DFT results

| Formula | Space group | System | Functional | Remark | Result | observed |
|---|---|---|---|---|---|---|
| alpha-GeS | - | nanosheet, 2-layer stack | DFT-LDA | - | VBM depth below vacuum 5.1 eV | GeS (orthorhombic layered, Pnma): ionisation energy 5.74 eV (XPS) |
| Ga₂SbBi | R3m, rhombohedral | - | r2SCAN meta-GGA | doubtful | density of electronic states g(E) within roughly 0.2 eV on either side of the Fermi level 0.019 states/eV per atom | - |
| YSc2AlN4 | Pmmm | - | PBE+D2 | - | E_f -1.7 eV per atom | - |
| Si2GeO6 | C2 | Sb substituting for Ge, 1 in 4 | DFT (PBEsol) | - | calculated width of the largest electronic gap close to EF 2.178 eV; calculated ε(lowest unoccupied) − ε(highest occupied) 0.481 eV | - |
| Si₂CGe (100) | P4̄m2, tetragonal | 12.2 Å thick | PBE+D3(BJ) | doubtful: it includes the strain energy of another functional's geometry | surface formation energy 0.8 J/m² | - |
| CsScBr₂Cl | P4/mmm, tetragonal | - | DFT (PBEsol) | - | density of electronic states g(E) within roughly 0.4 eV on either side of the Fermi level 0.523 states/eV per atom; shear modulus (VRH average) 18.67 GPa; polycrystalline Young's modulus (Hill) 47.45 GPa; highest Γ-point phonon frequency of the simulation cell 300.1 cm⁻¹ | - |
| ceria (CeO₂) | Fm3̄m, cubic | (111) face, 6.3 Å thick | DFT (PBE) | - | mean distance to the closest neighbouring atom 2.322 Å; extent of the slab's atomic coordinates along the surface normal 4.645 Å; minimum atomic pair distance r_min 2.303 Å | - |
| niobium tin sulfide (NbSn₃S₈) | - | nanosheet | r2SCAN meta-GGA | - | E_vac − EF 5.9 eV | - |
| CdI2 | - | Ga substituting for Cd in a sheet, 1 in 12 | DFT (PBE) | - | cell spin magnetic moment 1 Bohr magnetons; maximum local spin moment 0.292 Bohr magnetons | - |
| strontium titanium oxide (SrTiO₃) | P4mm, tetragonal | - | DFT (PBEsol) | - | a 3.894 Å; lattice parameter c 3.904 Å; calculated density 5.147 g/cm3; mean distance to the closest neighbouring atom 2.081 Å; average bond length from Sr to its 12 closest atoms 2.756 Å | SrTiO3 (Pm-3m): density 5.12 g/cm³ (293 K) |
| aluminum gallium selenide (AlGa₅Se₆) | - | nanosheet | DFT-LDA | doubtful: it includes the strain energy of another functional's geometry | E_mix (reference: GaSe and AlSe sheets of the same type) -3.867 meV per atom | - |
| Ga4Te3Se | P3m1 | neutral Ga vacancy (site 2 of 4), 32-atom cell | vdW-DF | doubtful | cell spin magnetic moment 0.306 Bohr magnetons; maximum local spin moment 0.064 Bohr magnetons | - |